First-principles data

- Pb2Ti4O9F2 (C2/m, No. 12), +2% equibiaxial strain in (010): r2SCAN theoretical band gap E_g 2.76 eV; vs experiment: unstrained Pb2Ti4O9F2 (C2/m): band gap 3.0 eV (powder, UV-visible diffuse reflectance)
- C10H12N2O8S2 (P-1, No. 2): r2SCAN+D3(BJ) (remark: doubtful) average electron effective mass 5.79 m₀
- LaTiNO2 (I212121, No. 24): r2SCAN+rVV10 average electron effective mass 1.09 m₀
- PbPdPt2O6 (Cmmm, No. 65): PBEsol+DMFT largest paramagnetic-state d-shell local moment at long times 0.082 μB, highest instantaneous on-site magnetic moment of the d electrons 0.865 μB, quasiparticle mass renormalization 1.039
- tetragonal MoB, at 10 GPa: PET-OMat-S (machine-learned potential) mean atomic volume 10.1 Å³/atom; vs experiment: MoB (I41/amd) at ambient pressure: volume 10.23 Å³/atom (diffraction)
- CsMnI3 (Pm-3m, No. 221): r2SCAN net spin moment 0.00 Bohr magnetons per atom
- CO2 (P42/mnm, No. 136), at 1 GPa: sX-LDA theoretical min. direct gap 8.473 eV, directional harmonic mean hole mass ⟨1/m_h*⟩⁻¹ 2.793 m₀
- Ba2Si3O8 (P21), +0.75% biaxial strain in the (001) plane: GW (G₀W₀@PBEsol) theoretical band gap E_g 6.70 eV
- Rh7Tl (Fm-3m): PET-OMat-S (machine-learned potential) mean atomic volume 15.0 Å³/atom
- ordered Tl2Se2.5Te0.5 (I4/m, No. 87): SCAN DOS within ~0.2 eV of E_F 0.485 states/eV per atom
- Sc8AsPBi6 (Immm), -0.5% biaxial strain in the (100) plane: PBEsol DOS within ~0.4 eV of E_F 0.282 states/eV per atom, total energy per atom referenced to zero strain 0.518 meV per atom, mean in-plane stress σ_∥ (positive = tensile) -0.659 GPa
- SrMoS4 (I41/amd, No. 141): PBEsol average electron effective mass 0.52 m₀
- ZnSiO3 (R32, No. 155): r2SCAN enthalpy of formation -2.29 eV/atom; vs experiment: ZnSiO3 (phase not stated): formation enthalpy -294.6 kcal/mol, or -2.555 eV/atom (298 K)
- Cr3Se4 (P-1), +3% biaxial strain in the (001) plane, other dimensions held: PBEsol DOS within ~0.4 eV of E_F 0.480 states/eV per atom, maximum local spin moment 2.858 μB, total energy per atom referenced to zero strain 14.06 meV per atom, mean in-plane stress σ_∥ (positive = tensile) 3.987 GPa; vs experiment: unstrained Cr3Se4 (C2/m): ordered moment 3 μB (for Cr, 4.2 K, Cr II site)
- TaCo2Al (Fm-3m, No. 225), -1% equibiaxial strain in (110): r2SCAN net spin moment 0.50 Bohr magnetons per atom; vs experiment: unstrained TaCo2Al (L2_1, Fm-3m): saturation moment per atom 0.375 μB
- Nb2Sn (I4/mmm, No. 139): TPSS DOS within ~0.2 eV of E_F 0.505 states/eV per atom, mean carrier speed at the Fermi energy 4.388 10⁵ m/s